First-principles data

WCo6Ba4O16 (I-4m2, No. 119) was studied in PBE+U, where its lattice constant a equals 9.880 Å and its lattice constant c equals 9.922 Å.
Within PBE, B2 CoFe (Pm-3m) (remark: doubtful) is found to have a density of states within about 0.2 eV of the Fermi level of 0.724 states/eV per atom and a mean Fermi velocity of 3.819 10⁵ m/s.
cubic Laves phase V2Hf was studied in revPBE, where its volume equals 17 Å³ per atom. When it is measured, the volume is 16.54 Å³/atom (diffraction).
AlGaBP3 (C222_1, No. 20) was studied in PBEsol, where its hole mass (harmonic mean over directions) equals 0.310 m_e.